HfGa2-type TiAl2: theory against experiment

Lattice constant c. Calculations give 24.16 Å with r²SCAN, 23.9 Å with LDA, 24.11 Å with GGA-PBEsol and 24.32 Å with GGA-PBE. Measurements give 24.36 Å (HfGa2 type).

Density. Calculations give 3.62 g/cm³ with OFR2, 3.623 g/cm³ with GGA-PBEsol, 3.59 g/cm³ with r²SCAN, 3.536 g/cm³ with GGA-PBE and 3.733 g/cm³ with LDA. Measurements give 3.512 g/cm³ (X-ray density).

Lattice constant a. Calculations give 3.894 Å with LDA, 3.935 Å with GGA-PBEsol, 3.948 Å with r²SCAN and 3.967 Å with GGA-PBE. In the lab it is 3.976 Å (HfGa2 type) and 3.971 Å (powder, X-ray diffraction).